Compound & Space group & System & experiment & Functional & Volume [Å³/atom] \\
\hline
In$_3$Ga$_3$As$_5$Sb & No. 8 & +1.5% axial strain in the [010] direction & - & GFN1-xTB (tight binding) & 25.8 \\
TaNb$_3$CO$_3$ & No. 160 & - & - & PBE & 11.4 \\
In4PAsSb2 & Cm & +3% biaxial strain in the (001) plane & - & PBEsol & 31.6 \\
ZrGe$_3$O$_8$ & No. 10 & - & - & SevenNet-0 (machine-learned potential) & 10.6 \\
MgZn$_5$S$_6$ (magnesium zinc sulfide) & No. 8 & +1% axial strain in the [001] direction & - & PET-MAD-S 1.6+D3(BJ) (machine-learned potential) & 19.9 \\
Ti$_3$AlSi (titanium aluminum silicide) & No. 221 & - & - & MACE-MPA-0 (machine-learned potential) & 19.0 \\
Mg$_2$SnPBr$_3$ & No. 123 & - & - & PBEsol & 25.1 \\
In$_2$GaAlO$_6$ (indium gallium aluminum oxide) & No. 146 & - & - & SevenNet-0 (machine-learned potential) & 11.2 \\
Cu$_2$NiSe$_3$ (copper nickel selenide) & No. 187 & 3 GPa & - & SevenNet-l3i5 (machine-learned potential) & 19.0 \\
HfTiO$_4$ (hafnium titanium oxide) & No. 31 & biaxially strained by +0.75% in the (001) plane & - & PBE & 18.9 \\
Sn$_4$Ge$_2$Se$_3$Te$_3$ & No. 10 & - & - & PBEsol & 26.9 \\
TaMoPt$_4$Si$_6$ (tantalum molybdenum platinum silicide) & No. 6 & -0.8% axial strain in the [001] direction & - & MACE-MPA-0 (machine-learned potential) & 15.0 \\
AsCl$_3$ & No. 148 & 1 GPa & - & rev-vdW-DF2 & 26.1 \\
FeCoB (iron cobalt boride) & No. 8 & +0.8% axial strain in the [010] direction & - & PET-OMat-S (machine-learned potential) & 8.9 \\
LaAu$_2$Si$_2$ (lanthanum gold silicide) & No. 139 & biaxially strained by -1% in the (001) plane & unstrained LaAu2Si2 (I4/mmm): volume = 19.15 Å³/atom (diffraction) & PBEsol & 18.8 \\
intermetallic PdNi$_6$Cu$_2$Sn$_3$ & No. 164 & biaxially strained by -3% in the (0001) plane & - & r2SCAN+rVV10 & 12.6 \\